Crystal & Symmetry & Case & Method & Remark & Theoretical lowest direct bandgap [eV] & expt. \\
\hline
hexagonal scandium phosphide (ScP) & P6$_{3}$/mmc & (11$\bar{2}$0) slab, film 5.5 angstroms in thickness & r2SCAN & doubtful: the gap is so narrow that the bands may be crossed or inverted & 0.055 & bulk ScP (Fm-3m): band gap 1.1 eV (p to d gap) \\
12R-PbI$_{2}$ & - & - & PBE+D3(BJ) & - & 2.187 & PbI2 (P-3m1): band gap 2.5 eV (earlier measurements by other methods) \\
trigonal Cd$_{2}$SeTe & P3m1 & - & LDA & doubtful: the gap is so narrow that the bands may be crossed or inverted & 0.103 & - \\
AlN & F-43m & (110) surface, 6.2 Å film & r2SCAN & - & 3.239 & AlN (F-43m): smallest direct gap 5.93 eV (film, spectroscopic ellipsometry) \\
trigonal cadmium zinc sulfide (CdZnS$_{2}$) & P3m1 & (11$\bar{2}$0) slab, film 7.9 angstroms in thickness & PBE0@PBE & - & 3.969 & - \\
trigonal AlBNSb & P3m1 & (11$\bar{2}$0) slab, film 5.1 angstroms in thickness & r2SCAN & - & 0.699 & - \\
trigonal Ga$_{2}$SeS & P3m1 & 2D sheet, 3-layer-thick film & HSE06@PBE & - & 2.205 & - \\
InGaS2 & P-3m1 & sheet, 2 layers & PBE+D3(BJ) & - & 1.615 & - \\
trigonal cesium magnesium cadmium bromide (Cs$_{2}$MgCdBr$_{6}$) & P$\bar{3}$m1 & (10$\bar{1}$0) slab, film 13.1 angstroms in thickness & r2SCAN & - & 4.047 & - \\
tetragonal Bi$_{2}$O$_{2}$Se & I4/mmm & - & HSE06@PBE & - & 2.055 & - \\
α-GeSe & Pnma & sheet, 4 layers & HSE06@PBE & - & 1.522 & GeSe (Pnma): smallest direct gap 1.52 eV (nanostructure, 4 layers, diffuse reflectance) \\
monoclinic SnGe$_{3}$S$_{2}$Se$_{2}$ & Pm & 2D sheet, 2-layer-thick film & HSE06@PBE & - & 1.714 & - \\
CsKF2 & P4/mmm & (110) surface, 5.7 Å film & HSE06@PBE & - & 6.125 & - \\
Na3As-type Na$_{3}$P & - & (0001) slab, film 4.4 angstroms in thickness & HSE06@PBE & doubtful: the k-mesh, or the interpolation on it, may be too coarse & 1.025 & - \\
triclinic La$_{3}$SiI$_{5}$ & P$\bar{1}$ & (001) slab, film 9.1 angstroms in thickness & HSE06 & - & 1.046 & - \\
WS2 & P63/mmc & sheet, 1 layer & LDA & - & 1.906 & bulk WS2 (P63/mmc): smallest direct gap 1.98 eV (300 K, A exciton transition energy, exciton binding not added) \\
ZrTiO4 & P21 & - & vdW-DF-cx & - & 2.645 & ZrTiO4 (alloy, Pbcn): band gap 3.65 eV (diffuse reflectance at room temperature) \\
rock-salt PbSe & Fm$\bar{3}$m & (001) slab, film 15.3 angstroms in thickness & HSE03 & - & 0.974 & bulk PbSe (rocksalt, Fm-3m): smallest direct gap 0.29 eV (300 K) \\
monoclinic palladium platinum sulfide (PdPtS$_{2}$) & P2/m & (100) slab, film 21.4 angstroms in thickness & HSEsol & doubtful: the step to a band edge, which was taken from another method's bands, may not hold here & 1.116 & - \\
monoclinic GeSiO$_{4}$ & P2$_{1}$/c & (010) slab, film 6.6 angstroms in thickness & HSE06@PBE & - & 4.647 & - \\
monoclinic WMoSeTe$_{3}$ & C2/m & - & HSE06@PBE & - & 1.447 & - \\
orthorhombic gallium aluminum nitride (GaAlN$_{2}$) & Pmc2$_{1}$ & - & PBE0@PBE & - & 5.002 & - \\
diaspore (HAlO$_{2}$) & Pnma & (010) slab, film 7.1 angstroms in thickness & HSE06@PBE & - & 5.697 & - \\
LaSO & Cmce & (110) surface, 8.0 Å film & PBE & - & 2.000 & - \\